trigonal AgBiSnSeS2 [P3m1] by r2SCAN+rVV10 → volume 23.6 Å³ per atom
antifluorite Ir2P by r²SCAN → volume 14.2 Å³ per atom [experiment: volume = 14.19 Å³/atom (diffraction)]